hcp Ru (#194) | DFT (LDA) | longitudinal sound velocity 7.22 km s⁻¹ | S-wave velocity VS 4.19 km s⁻¹ | TD 587 K [expt.: longitudinal speed of sound 6.75 km/s (single crystal), transverse speed of sound 3668 m/s (polycrystal, 293 K), Debye temperature 600 K (0 K)]
L12 Pd3Fe | r2SCAN+D3 | magnetic moment per atom 1.1 μ_B/atom [expt.: saturation moment per atom 1 μB (Cu3Au type, approximate value)]
C15 Pt2La (#227) | PBE+D3 | volume 20 Å3/atom [expt.: volume 19.63 Å³/atom (diffraction)]
L12 Pt3Co | vdW-DF-cx | polycrystalline shear modulus G 104 GPa | polycrystalline Young's modulus E 273 GPa | Poisson's ratio (polycrystalline average) 0.308 | single-crystal elastic constant C11 337 GPa | single-crystal elastic constant C12 187 GPa | single-crystal elastic constant C13 187 GPa [expt.: C11 297 GPa (L12 ordered (Cu3Au type), single crystal, 300 K, inelastic neutron scattering)]
Y-123 (Cu3YBa2O7) | PBE+D3 | magnetic moment per atom 0.0 μ_B/atom
WK2O4 (#12) | BEEF-vdW | calculated direct gap Eg^dir 4.80 eV
hemimorphite (Zn4Si2O7(OH)2·H2O) | DFT-r2SCAN | cohesive energy 4.53 eV/atom
NiLaC2 (#38) | BLYP | volume 15 Å3/atom
fluorite-type TiH2 | rVV10 | lattice constant a 4.446 Å [expt.: a = 4.44 Å (fcc)]
α-KNO3 (#62) | RPBE (remark: of the electrons alone, at long wavelengths) | refractive index n 1.39 | birefringence Δn 0.155 [expt.: refractive index 1.335 (at 589 nm, lower of two listed indices), size of the birefringence 0.172 (niter, single crystal, at 589 nm)]
FeOCl (#59) | LAK | lattice constant a 3.362 Å | unit cell dimension b 3.753 Å | c-axis length 7.938 Å [expt.: a = 3.302, b = 3.78, c = 7.917 Å (diffraction, on the paper's own axes)]
B3 AlAs | DFT-HSE06 (remark: of the electrons alone, at long wavelengths) | refractive index n 2.86 | birefringence Δn 0.000 [expt.: refractive index 3.2 (300 K)]
TiOBr (Pmmn), on the r2SCAN+U+rVV10 structure | r2SCAN0 | calculated electronic band gap 3.5 eV [expt.: band gap 1.65 eV]
MnB4 (#14) | DFT-r2SCAN | volume 7 Å3/atom [expt.: MnB4 (C2/m): volume 7.33 Å³/atom (diffraction)]
KInTe2O6 (#62) | DFT-HSE06 | E_f -1.3 eV/atom
Fe2Se3O9 (#176) | AM05 | calculated electronic band gap 1.0 eV
CaB6 (#221) | r2SCAN+D4 | polycrystalline shear modulus G 93.4 GPa | polycrystalline Young's modulus E 234 GPa | Poisson's ratio (polycrystalline average) 0.252 | single-crystal elastic constant C11 461 GPa | single-crystal elastic constant C12 5.4 GPa | single-crystal elastic constant C13 5.4 GPa [expt.: Young's modulus 451 GPa (298 K)]
CrSb2 (Pnnm) | DFT-PBEsol | volume 22 Å3/atom [expt.: volume 22.59 Å³/atom (diffraction)]
SmPO4 (P21/c) | DFT-r2SCAN | ε_inf 3.31
Y3Sc2Al3O12 (Ia-3d) | r2SCAN+rVV10 | volume 12 Å3/atom [expt.: volume 11.55 Å³/atom (diffraction)]
pyrite-type MnTe2 (#205) | PBE+U | spin moment per Mn atom 4.57 μ_B [expt.: ordered moment 5 μB (cubic, for Mn, 4.2 K)]
Al3Pt2 (#164) | BLYP | volume 17 Å3/atom
calciotantite (Ta4CaO11), structure from r2SCAN relaxation | DD-r2SCANH with spin-orbit coupling | calculated direct gap Eg^dir 5.82 eV [expt.: band gap 4.4 eV (powder)]
Nb4GaS8 (#216) | r2SCAN+rVV10 | magnetic moment per atom 0.0 μ_B/atom